DFT results

Formula & Space group & Case & Theory & Volume per atom [Å³ per atom] & lab value \\
\hline
ZnMg2Te3 & P63/mcm & - & DFT-PBEsol & 27 & - \\
RbK3Na2Sb2 & P3m1 & - & r²SCAN-L & 38 & - \\
AuInSe4 & C2/m & - & MS-B86bl & 25 & - \\
CdCu2SiSTeSe2 & Cm & - & DFT-PBEsol & 22 & - \\
Sr2BeAs2 & Cmc21 & - & DFT-PBEsol & 26 & - \\
Zr3Ga5 & Pmmm & - & DFT-PBEsol & 18 & - \\
Ge2Si & P-3m1 & +1.5% biaxial strain parallel to (0001) & DFT-PBEsol & 22 & - \\
Pb2SrS3 & Immm & - & SOGGA11 & 27 & - \\
V2Ba3O8 & R-3m & +1.5% strain applied along the [1-100] axis & DFT-PBEsol & 16 & unstrained V2Ba3O8 (R-3m): volume = 15.79 Å³/atom (diffraction) \\
Sr2ZnAsBi & P21/m & - & PET-OMAD-S+D3(BJ) (machine-learned potential) & 29 & - \\
Ti2TaSn & Fm-3m & - & MS-B86bl & 18 & - \\
CdHg4Zn3S8 & R3m & - & DFT-HSE06 & 24 & - \\
Mg2STe & R3m & - & mBEEF & 28 & - \\
SrSn4Se2S3 & Imm2 & - & HISS+SOC & 26 & - \\
GaPd2La & P63/mmc & - & DFT-PBEsol & 20 & - \\
InAl2Y6Mg3 & Immm & - & DFT-PBEsol & 25 & - \\
RhIr2Mg6 & P-3m1 & - & PET-OMAD-S (machine-learned potential) & 16 & - \\
VClBr3 & Pmn21 & pressure: 2 GPa & rVV10 & 28 & - \\
In3NAs2 & P3m1 & - & DFT-r2SCAN & 24 & - \\
In2Cu2Co & P3m1 & pressure: 4 GPa & DFT-PBEsol & 15 & - \\
Ga2Ti2La & I4/mmm & - & PET-OMat-S (machine-learned potential) & 21 & - \\
Hf2SiO & P63/mmc & - & DFT-PBEsol & 14 & - \\
stannite-type SnHgCu2Te4 & - & - & DFT (LDA) & 29 & - \\
ScNaCs2H6 & Fm-3m & - & PET-MAD-S 1.6+D3(BJ) (machine-learned potential) & 17 & - \\
ordered MgGe0.5Sn0.5 & I4/mmm & - & DFT-r2SCAN & 21 & - \\
CuSi2P3 & Imm2 & - & PET-OMAD-S (machine-learned potential) & 18 & - \\
AuZr & Pmma & - & r²SCAN+SOC & 19 & - \\
Be2CdZn2Se5 & R3m & - & DFT-r2SCAN & 22 & - \\
Li2PtH4 & I4/mmm & - & DFT-r2SCAN & 9 & - \\
CdBe3S3Se & Pmm2 & -1.5% uniaxial strain along [100] & DFT-r2SCAN & 17 & - \\
monoclinic ZrO2 & - & - & PET-OMat-S (machine-learned potential) & 12 & volume = 11.72 Å³/atom (diffraction) \\
Ti3SnC2Ge2 & Pmm2 & - & DFT-HSE06 & 18 & - \\